DFT results

formula, symmetry, lab value, functional, volume [Å³/atom]
orthorhombic AlOCl, Pca2_1, AlOCl (Pmmn): volume = 16.71 Å³/atom (diffraction), r2SCAN+D4, 18.6
cubic MgHfF6, Fm-3m, -, PBE0, 15.9
Li4Ge, Pnma, -, r2SCAN, 16.1
Ti2CrH6, I4/mmm, -, PBE, 6.6
SrCo2O4, Ama2, -, r2SCAN+U, 14.2
triclinic LiMn2Br2Cl4, P1, -, r2SCAN+rVV10, 22.8
tetragonal Sr2SiO4, I4/mmm, -, r2SCAN+rVV10, 11.9
MnPt3, P63/mmc, MnPt3 (Pm-3m): volume = 14.83 Å³/atom (diffraction), r2SCAN, 15.1